DFT results

formula	space group	case	method	remark	result	observed
Hg3BeSe2Te2	Pmm2, orthorhombic	substitutional Br on the Se site (Br_{Se}) (next to 4 Hg), 1 in 8	HSE06	doubtful: it includes the strain energy of another functional's geometry	energy of substitution 0.48 eV	-
SiSbTe3	R-3, rhombohedral	-	rVV10	without LO-TO splitting	highest optical phonon frequency at Γ 467 cm-1	-
BaTiRhP2	I-4m2	neutral Ti vacancy, 25-atom cell, from the pure elements	OFR2	doubtful: it includes the strain energy of another functional's geometry	formation energy E_f 2.97 eV	-
Rh5Cu	P4/mmm	(101) surface, 5.2 Å film	r²SCAN	-	electron work function 4.78 eV	-
GaIn2P3	Pmm2, orthorhombic	substitutional Ge on the P site (Ge_{P}) (site 4 of 4), 1 in 12	DSH	-	calculated HOMO-LUMO gap 0.000 eV	-
GaNi4Fe3(100) surface	I4/mmm, tetragonal	7.1 Å film	PBEsol	-	average nearest-neighbor distance 2.438 Å; slab thickness d between the centres of the outermost atoms 5.655 Å; shortest interatomic distance d_min 2.391 Å	-
ZrHfC	P3m1, trigonal	substitutional N on the C site (N_{C}), 1 in 9	r2SCAN+D3(BJ)-ATM	-	DOS within ~0.4 eV of E_F 0.696 states/eV per atom	-
CoFe8(110) surface	I4/mmm, tetragonal	11.9 Å film	PBEsol	-	electron work function 4.96 eV	-
In9Rh2Ba	P6/mmm, hexagonal	substitutional Ag on the Rh site (Ag_{Rh}), 1 in 4	PBEsol	-	DOS within ~0.4 eV of E_F 0.388 states/eV per atom	-
Ruddlesden–Popper Ti2Sr3O7	I4/mmm, tetragonal	substitutional Mn on the Ti site (Mn_{Ti}), 1 in 8	HSE06	-	calculated maximum gap around the Fermi energy 3.013 eV; calculated HOMO-LUMO gap 3.013 eV; net spin magnetization integrated over the cell 3 Bohr magnetons; largest single-site spin moment (m_max) 2.729 Bohr magnetons	undoped Ti2Sr3O7 (I4/mmm): band gap 3.44 eV (powder, 295 K, diffuse reflectance)
SnV(001) surface	I4/mmm, tetragonal	7.4 Å film	rMGGAC	-	electron work function 4.25 eV	-
W2MoN3	P-6m2	(11-20) surface, 5.7 Å film	PET-MAD-S 1.6 (machine-learned potential)	-	γ_surf 2.01 J/m^2	-
L12 Pt3Sn	Pm-3m	-	rMS-RPBEl	-	DOS within ~0.4 eV of E_F 0.344 states/eV per atom	-
cristobalite-type GeO2	P41212, tetragonal	neutral Ge vacancy (V_{Ge}), 24-atom cell	HSE06	-	calculated maximum gap around the Fermi energy 2.714 eV; calculated HOMO-LUMO gap 2.714 eV; net spin magnetization integrated over the cell 4 Bohr magnetons; largest single-site spin moment (m_max) 0.855 Bohr magnetons	undoped GeO2 (amorphous): optical gap 5.63 eV
IrWNbO9	P3, trigonal	neutral O self-interstitial (O_{i}), 36-atom cell	LDA	-	DOS within ~0.4 eV of E_F 0.324 states/eV per atom	-
Al3Ga4Sb7	R3, rhombohedral	substitutional Cd on the Ga site (Cd_{Ga}) (site 2 of 2), 1 in 8	HSE06	-	calculated maximum gap around the Fermi energy 1.127 eV; calculated HOMO-LUMO gap 0.000 eV	-
Ag2LaLiP2(10-10) surface	P-3m1, trigonal	3.7 Å film	HSE06	-	conduction band minimum below the vacuum level 3.64 eV	-
Pd6NbMg	P4/mmm, tetragonal	neutral Pd vacancy (V_{Pd}) (next to 4 Mg and 8 Pd), 32-atom cell	r²SCAN	-	mean radial displacement of the defect's first coordination shell (positive outward) -0.015 Å; max. displacement of host atoms 0.038 Å	-
BiKTe2(11-20) surface	R-3m, rhombohedral	9.0 Å film	TM	-	ionisation energy 4.54 eV	-
Fr2Se3	Cc, monoclinic	neutral Fr vacancy (V_{Fr}) (7-fold site), 30-atom cell	r²SCAN	-	net spin magnetization integrated over the cell 1 Bohr magnetons; largest single-site spin moment (m_max) 0.116 Bohr magnetons	-
CrIr3	Pmmn	-	PET-OMat-S (machine-learned potential)	without LO-TO splitting	highest optical phonon frequency at Γ 268 cm-1	-
α-PbO2-type SnO2	Pbcn, orthorhombic	substitutional Li on the Sn site (Li_{Sn}), 1 in 16	r²SCAN	doubtful: the cell isn't fully relaxed	net spin magnetization integrated over the cell 3 Bohr magnetons; largest single-site spin moment (m_max) 0.752 Bohr magnetons	-
VMgO3	Cmcm, orthorhombic	substitutional Au on the vanadium site (Au_{V}), 25% Au	HLE17	-	net spin magnetization integrated over the cell 2 Bohr magnetons; largest single-site spin moment (m_max) 1.069 Bohr magnetons	-
A15 Cr	-	substitutional Mg impurity (Mg_{Cr}) (12-fold site), 6.25% Mg	r²SCAN	-	a-axis lattice constant 4.550 Å; ΔV/V (per-atom volumes) 2.751 %	-